First-principles data

We ran r2SCAN+D3(BJ) on indium telluride (In3Te4) (space group #166) (-3% uniaxial deformation along [0001]) and found that its mean atomic volume is 30.4 Å^3/atom.
We ran DFT-r2SCAN on intermetallic ScTa5 (space group #12) and found that its calculated electronic band gap is 0.00 eV.
We ran r2SCAN+D3(BJ) on RbCdCO3F (space group #187) (remark: doubtful) and found that its directional harmonic mean hole mass ⟨1/mh*⟩⁻¹ is 5.447 m₀.
When intermetallic YAuPb (space group #194) (in the YCuPb lattice) is calculated with DFT-PBEsol, the electronic DOS in a window of about ±0.2 eV centered on the Fermi energy is 0.496 states/eV per atom.
We ran optB86b-vdW on AsTe2 (space group #166) and found that its E_form is 0.06 eV/atom.
We ran DFT-HSE06 on epsilon-Ti2N and found that its electronic DOS in a window of about ±0.2 eV centered on the Fermi energy is 0.356 states/eV per atom.
When nickel vanadium tantalum oxide (Ni2VTaO6) (space group #146) is calculated with OFR2, the net spin moment is 0.20 μB/atom.
We ran MS2 on HfTa3N4 (space group C2/m) and found that its electronic DOS in a window of about ±0.2 eV centered on the Fermi energy is 0.291 states/eV per atom.
When LiAlC4N4 (space group #215) is calculated with DFT-PBEsol (remark: without LO-TO splitting), the highest optical phonon frequency at Γ is 2271 cm⁻¹.
We ran PET-OMat-S (machine-learned potential) on Al5WCo4 (space group P4/mmm) and found that its E_form is -0.46 eV/atom.
When intermetallic Au3Cu2 (space group #164) (uniaxial [11-20] strain of +3.6%, laterally clamped) is calculated with BEEF-vdW, the electronic DOS in a window of about ±0.2 eV centered on the Fermi energy is 0.334 states/eV per atom and the σ_uniaxial (tensile > 0) is 4.081 GPa.
We ran DFT (LDA) on L10 NiPt (space group #123) and found that its electronic DOS in a window of about ±0.2 eV centered on the Fermi energy is 1.751 states/eV per atom, its average band velocity magnitude at EF is 2.933 10⁵ m/s, its electron spin polarization in an energy window around EF is -25.12 % and its maximum spin magnetic moment on a single atom is 0.494 μ_B. In experiments on Ni0.5Pt0.5 (alloy, Fm-3m), the ordered moment is 0.28 μB (for Ni, magnetic diffuse neutron scattering).
We ran DFT-HSE06 on BaFeNiP2O8 (space group #146) and found that its maximum spin magnetic moment on a single atom is 3.681 μ_B.
We ran DFT (LDA) on U2Rh2In (space group P4/mbm) and found that its net spin moment is 0.41 μB/atom.
We ran DFT-PBEsol on intermetallic Sc2Ir2Zn (space group #71) and found that its E_form is -0.76 eV/atom.
When Sc4PtZnAlGa (space group #160) is calculated with DFT-PBEsol, the mean atomic volume is 18.1 Å^3/atom.